DFT results

| crystal | space group | system | method | result | observed |
|---|---|---|---|---|---|
| ScAuGe | P6_3mc | -4.5% biaxial strain parallel to (0001) | r²SCAN | E_strain 70.00 meV per atom; mean in-plane stress σ_∥ (positive = tensile) -13.66 GPa | - |
| Sc2InN3 | P-3m1 | - | GW (G0W0 from PBE) | calculated bandgap 2.0 eV | - |
| HfNbC2 | P4/mmm | - | PBEsol | direction-averaged ρλ 9.843 10⁻¹⁶ Ω m²; resistivity–mean free path product in the basal plane 10.40 10⁻¹⁶ Ω m²; ρλ product along [001] 8.887 10⁻¹⁶ Ω m²; ν_H 0.202; longitudinal wave velocity of the polycrystalline aggregate 7.318 km s⁻¹; aggregate shear-wave velocity V_S 4.474 km s⁻¹ | - |
| GaAs | - | 1.5 GPa | PET-OMat-S+D3(BJ) (machine-learned potential) | atomic volume 22 Å^3/atom | GaAs (F-43m) at ambient pressure: volume 22.59 Å³/atom (diffraction) |